Calculated properties

Li2N3 (C2/m, monoclinic) | SCAN | electronic DOS in a window of about ±0.2 eV centered on the Fermi energy: 0.071 states/eV per atom
ordered In0.25Sc0.5Al0.25N (P-4m2, tetragonal), +0.75% (001) biaxial strain | DFT (LDA) | effective mass of electrons: 0.34 mₑ
InGa3Al2N6 (Cm), +3% biaxial strain in the (010) plane, other dimensions held | DFT-PBEsol (remark: doubtful) | mh* (harmonic average over directions): 0.528 mₑ
MoVSe4 (Pc, monoclinic) | DFT-PBE | electronic DOS in a window of about ±0.4 eV centered on the Fermi energy: 0.710 states/eV per atom | spin polarization near the Fermi level: 25.15 % | max. atomic spin moment ms: 1.336 μB
NbNiSi (F-43m, cubic) | PET-OMat-S (machine-learned potential) | lowest optical-branch frequency at the BZ center (negative for an imaginary mode): 245.9 cm-1
wolframite-type ScTaO4 (P2/c, monoclinic), -1% axial strain in the [100] direction | DFT-PBE | largest Sc–ligand distance in the first coordination shell: 2.187 Å | average transverse strain: 0.386 %
MgZnSnSiO6 (R3) | DFT (LDA) | computed bandgap energy: 2.59 eV
Ba2ZrSnO6 (P4/mmm, tetragonal) | DFT-PBE (remark: doubtful) | mh* (harmonic average over directions): 1.222 mₑ
columbite-type SnO2, -1.5% axial strain in the [100] direction | rigid-ion Morse (force field) | cell volume per atom: 11.8 Å³/atom; vs experimental value: unstrained SnO2 (P42/mnm): volume = 11.92 Å³/atom (diffraction)
Fe4PbMn3O12 (Immm) | PBE+U | net magnetization: 0.16 μB/atom
Li4SrN2 (I41/amd, tetragonal) | PET-MAD-S 1.6+D3(BJ) (machine-learned potential) | cell volume per atom: 13.5 Å³/atom
Hf8N5 (P-4m2, tetragonal), +1.2% axial strain in the [001] direction | DFT-r2SCAN | cell volume per atom: 14.2 Å³/atom
ScGaGeSiO7 (P1, triclinic), -2% (001) biaxial strain | DFT-r2SCAN | lowest optical-branch frequency at the BZ center (negative for an imaginary mode): 111.1 cm-1 | mean high-frequency relative permittivity: 3.461 | static refractive index n(0) averaged over directions: 1.860
cubic BAs (F-43m, cubic), -0.8% (001) biaxial strain | DFT-PBE | energy relative to the unstrained structure: 1.758 meV/atom | half-trace of the in-plane stress tensor (compression negative): -2.472 GPa
CrPt2CoO4 (P-1, triclinic), +0.8% (010) biaxial strain | DFT-PBEsol | electronic DOS in a window of about ±0.4 eV centered on the Fermi energy: 0.279 states/eV per atom | max. atomic spin moment ms: 2.167 μB | half-trace of the in-plane stress tensor (compression negative): 3.386 GPa
PtRhNiAl3 (P3m1) | SevenNet-0 (machine-learned potential) | cell volume per atom: 13.5 Å³/atom
Ga2PAs (P3m1) | SevenNet-0 (machine-learned potential) | cell volume per atom: 22.2 Å³/atom
Co4InZn (P-6m2, hexagonal) | DFT (LDA) | net magnetization: 0.68 μB/atom
InGaAlP3 (Cm), +1% uniaxial strain along [010], other dimensions held | DFT-PBEsol | effective mass of electrons: 0.36 mₑ
ordered In0.5Ga0.5N (Cm, monoclinic), uniaxial ε_[001] = -4.5%, ε⊥ = 0 | DFT-PBEsol | average nearest-neighbor distance: 1.970 Å | min. In–1NN distance: 2.080 Å | largest In–ligand distance in the first coordination shell: 2.135 Å
HfTa2NbN4 (P-6m2, hexagonal), P-6m2 configuration, 40% heteroatomic pairs | DFT (LDA) | electronic DOS in a window of about ±0.4 eV centered on the Fermi energy: 0.228 states/eV per atom
VSn3S4Se4 (P-3m1, trigonal), -1% axial strain in the [1-100] direction | PBE+D3(BJ) | lattice constant a: 3.631 Å | unit-cell parameter c: 23.32 Å | theoretical density: 5.274 g/cm3 | average nearest-neighbor distance: 2.578 Å | min. S–1NN distance: 2.566 Å | largest S–ligand distance in the first coordination shell: 2.582 Å
MgSnSi2O7 (C2, monoclinic) | MACE-MPA-0 (machine-learned potential) | K0: 150 GPa
PSbO4 (Cmmm, orthorhombic) | DFT (LDA) | formation energy from the elements: -1.70 eV/atom
ordered CdSe0.5Te0.5 (R3m, rhombohedral) | PBEsol0 | computed bandgap energy: 1.68 eV
ordered Ti3Ga0.5Al0.5C (P4/mmm, tetragonal) | DFT-PBE | electronic DOS in a window of about ±0.2 eV centered on the Fermi energy: 0.608 states/eV per atom
fluorite-type ScH2 (Fm-3m, cubic), +1% (001) biaxial strain | DFT-PBEsol | computed bandgap energy: 0.00 eV
Pb2V4O9F2 (C2/m, monoclinic) | PBE+U | lattice constant a: 14.75 Å | lattice parameter b: 3.890 Å | unit-cell parameter c: 10.14 Å | lattice angle β of the conventional cell: 132.6 deg
HfSiC2 (Cm, monoclinic) | rVV10 (remark: doubtful: it includes the strain energy of another functional's geometry) | formation energy from the elements: -0.12 eV/atom
ordered Hf0.5Zr0.5N (P-6m2, hexagonal), biaxially strained by +1.6% in the (0001) plane, cell otherwise fixed | DFT (LDA) (remark: doubtful) | mean Fermi speed: 4.726 10⁵ m/s
CoNi3Si8 (Pmmm), +2.25% shear strain between [001] and [100] | RPBE (remark: doubtful) | electronic DOS in a window of about ±0.4 eV centered on the Fermi energy: 0.227 states/eV per atom
chalcopyrite AgGaS2, biaxially strained by +3% in the (001) plane, cell otherwise fixed | DFT-PBE (remark: without LO-TO splitting) | highest-frequency Γ mode without LO–TO splitting: 316 cm-1; vs experimental value: unstrained AgGaS2 (I-42d): highest zone-centre phonon = 368 cm⁻¹ (a transverse E mode)